| Formula | Space group | Case | Theory | Result | experimental value |
|---|---|---|---|---|---|
| α-elemental tin | - | under an applied pressure of 3 GPa | GFN1-xTB (tight binding) | shear modulus (Hill average) 14.55 GPa; Young's modulus (Hill average) 40.85 GPa; elastic constant C11 85.04 GPa; elastic constant C12 63.90 GPa; elastic constant C44 18.02 GPa; Poisson's ratio (Hill average) 0.404 | Sn (Fd-3m) at ambient pressure: C44 36.2 GPa (inelastic neutron scattering); Sn (I41/amd) at ambient pressure: shear modulus 18 GPa; Sn (cubic, Fd-3m) at ambient pressure: C11 69 GPa (single crystal); Sn (gray tin, Fd-3m) at ambient pressure: C12 29.3 GPa; Sn (tetragonal, I41/amd) at ambient pressure: Poisson's ratio 0.33 (298 K); Sn (β, I41/amd) at ambient pressure: Young's modulus 49.9 GPa (293 K) |
| AgNi | #166 | - | PET-OMat-S (machine-learned potential) | shear modulus (Hill average) 50.32 GPa; Young's modulus (Hill average) 134.1 GPa; elastic constant C11 220.7 GPa; elastic constant C12 99.54 GPa; elastic constant C13 83.98 GPa; elastic constant C33 226.7 GPa | - |
| antiperovskite SnSr3O | #221 | - | WC | shear modulus (Hill average) 40.89 GPa; Young's modulus (Hill average) 96.97 GPa; elastic constant C11 102.6 GPa; elastic constant C12 25.89 GPa; elastic constant C44 42.66 GPa | - |
| Ni2Cu3Al | Pm | - | PET-OMat-S (machine-learned potential) | shear modulus (Hill average) 59.52 GPa; Young's modulus (Hill average) 157.9 GPa | - |
| Hf2SrBaO6 | #123 | - | PBE | shear modulus (Hill average) 99.84 GPa; Young's modulus (Hill average) 248.3 GPa; Poisson's ratio (Hill average) 0.243; longitudinal speed of sound in a polycrystal 6.148 km/s; transverse speed of sound in a polycrystal 3.581 km/s | - |
| SnSi7 | P-4m2 | on the lattice of GeSi7 | PBEsol | shear modulus (Hill average) 50.63 GPa; Young's modulus (Hill average) 131.2 GPa; elastic constant C11 177.2 GPa; elastic constant C12 62.71 GPa; elastic constant C13 81.71 GPa; elastic constant C33 154.1 GPa | - |
| Ag3Na3Tl2Se4 | #8 | - | MACE-MPA-0 (machine-learned potential) | shear modulus (Hill average) 5.87 GPa; Young's modulus (Hill average) 15.87 GPa | - |
| quartz-type germanium(IV) oxide | - | - | MACE-MPA-0 (machine-learned potential) | shear modulus (Hill average) 26.04 GPa; Young's modulus (Hill average) 64.52 GPa; elastic constant C11 62.63 GPa; elastic constant C12 23.07 GPa; elastic constant C13 26.76 GPa; elastic constant C33 102.8 GPa | C11 68.1 GPa (single crystal, Brillouin scattering), C12 25.1 GPa (single crystal, Brillouin scattering), C13 32 GPa (single crystal, Brillouin scattering), C33 118.8 GPa (single crystal, Brillouin scattering); GeO2 (amorphous, glass): Young's modulus 43.3 GPa; GeO2 (amorphous, vitreous): shear modulus 18.1 GPa (298 K) |
| SrFeRu2O6 | Fm-3m | - | PET-OMat-S (machine-learned potential) | shear modulus (Hill average) 45.65 GPa; Young's modulus (Hill average) 125.2 GPa; elastic constant C11 234.0 GPa; elastic constant C12 127.3 GPa; elastic constant C44 41.13 GPa; Poisson's ratio (Hill average) 0.372 | - |
| AlGa4InSb6 | #8 | - | PET-OMat-S (machine-learned potential) | shear modulus (Hill average) 25.59 GPa; Young's modulus (Hill average) 63.86 GPa; Poisson's ratio (Hill average) 0.248; Vickers hardness (empirical estimate) 3.864 GPa; longitudinal speed of sound in a polycrystal 3.860 km/s; transverse speed of sound in a polycrystal 2.235 km/s | - |
| HfCdO2Se | #123 | - | PET-OMat-S (machine-learned potential) | shear modulus (Hill average) 49.83 GPa; Young's modulus (Hill average) 128.0 GPa; elastic constant C11 344.4 GPa; elastic constant C12 76.83 GPa; elastic constant C13 21.76 GPa; elastic constant C33 110.4 GPa | - |
| ScSbSe2Te | R3m | - | LDA | shear modulus (Hill average) 27.82 GPa; Young's modulus (Hill average) 68.90 GPa; elastic constant C11 92.85 GPa; elastic constant C12 27.42 GPa; elastic constant C13 24.41 GPa | - |
| indium mononitride (InN) | #216 | - | GFN1-xTB (tight binding) | shear modulus (Hill average) 30.61 GPa; Young's modulus (Hill average) 81.15 GPa; energy relative to the wurtzite structure -9.46 meV/atom; Poisson's ratio (Hill average) 0.326; Vickers hardness (empirical estimate) 4.622 GPa; longitudinal speed of sound in a polycrystal 4.391 km/s | InN (P63mc): Vickers hardness 11.2 GPa |
| Mg3O2S | #164 | - | SevenNet-0 (machine-learned potential) | shear modulus (Hill average) 53.22 GPa; Young's modulus (Hill average) 134.6 GPa; elastic constant C11 177.3 GPa; elastic constant C12 84.61 GPa; elastic constant C13 37.92 GPa; elastic constant C33 185.8 GPa | - |
| hcp aluminium | #194 | - | EAM (force field) | shear modulus (Hill average) 31.19 GPa; Young's modulus (Hill average) 82.98 GPa; elastic constant C11 130.9 GPa; elastic constant C12 62.38 GPa; elastic constant C13 53.44 GPa; elastic constant C33 133.0 GPa | Al (Fm-3m): Young's modulus 69 GPa (bulk); Al (fcc, Fm-3m): shear modulus 26 GPa |
| Al2GaInS6 | #146 | - | MACE-MPA-0+D3(BJ) (machine-learned potential) | shear modulus (Hill average) 37.44 GPa; Young's modulus (Hill average) 99.41 GPa; elastic constant C11 157.8 GPa; elastic constant C12 79.86 GPa; elastic constant C13 59.34 GPa; elastic constant C33 154.5 GPa | - |